Computed values

- Rb4BeAs2 (space group R-3m), on the lattice of Cs4BeAs2: HSE06 calculated minimum direct band gap 1.126 eV
- CsRbLi2Te2 (space group P4mm): LDA average volume per atom 31.2 A^3/atom
- Ta₃LiO₈ (space group #8): PBEsol relative permittivity εr (electronic contribution, averaged over directions) 4.424, n∞ (orientational average) 2.103
- Pt₄MoW (space group #123), +0.8% [001] uniaxial strain: EAM (force field) lowest q = 0 optical phonon frequency ν_opt (minus sign if imaginary) 46.36 1/cm
- ZnMg₃Se₄ (space group #166), at 5 GPa: PET-OMat-S (machine-learned potential) average volume per atom 19.2 A^3/atom
- 2H-SiC (space group #186), +0.75% (11-20) biaxial strain: HSE06 calculated minimum direct band gap 5.076 eV [measured: unstrained SiC (3C, F-43m): smallest direct gap 6.0 eV (298 K)]
- CuCaF₆ (space group #148), +0.8% (0001) biaxial strain: PBEsol (remark: without LO-TO splitting) highest-frequency Γ mode without LO–TO splitting 551 1/cm
- Ca₂SrNP (space group #123): LDA calculated minimum direct band gap 0.289 eV
- ZnTe (space group #160): SevenNet-l3i5+D3(BJ) (machine-learned potential) average volume per atom 28.4 A^3/atom [measured: ZnTe (F-43m): volume 28.22 Å³/atom (diffraction)]
- Fe5NiGa2 (space group I4/mmm): PBEsol density of states within about 0.2 eV of the Fermi energy 0.735 states/eV per atom, near-EF spin polarization -39.26 %, maximum local spin moment 2.382 μ_B
- AgNi₂Y₃ (space group #123): PBEsol C33 135.3 GPa, C44 34.24 GPa, polycrystalline Poisson's ratio ν (Hill average) 0.317, longitudinal wave speed cL in a polycrystal 4.430 km/s, vt (polycrystal) 2.295 km/s, θD^el 281.9 K
- Sn₃Si₄Ge₇ (space group #160): PET-MAD-S 1.6 (machine-learned potential) lowest q = 0 optical phonon frequency ν_opt (minus sign if imaginary) 30.16 1/cm, directionally averaged lattice thermal conductivity κL at 300 K 19.62 W m⁻¹ K⁻¹, lattice thermal conductivity κ⊥ (normal to c) at 300 K 24.15 W m⁻¹ K⁻¹, κph ∥ c at 300 K 10.57 W m⁻¹ K⁻¹, directionally averaged lattice thermal conductivity at 300 K without isotope scattering 22.35 W m⁻¹ K⁻¹
- CdHgSe2 (space group R3m): mBJ calculated minimum direct band gap 0.690 eV
- LaMg₂Ca (space group #225): vdW-DF-cx (remark: doubtful: it includes the strain energy of another functional's geometry) enthalpy of formation -0.10 eV atom⁻¹
- ZnRh₂Hf (space group #123): r²SCAN+SOC density of states within about 0.2 eV of the Fermi energy 0.140 states/eV per atom
- GaRhLa₂ (space group #123): PBEsol+SOC density of states within about 0.2 eV of the Fermi energy 0.827 states/eV per atom, average electron speed at the Fermi level 3.908 10⁵ m/s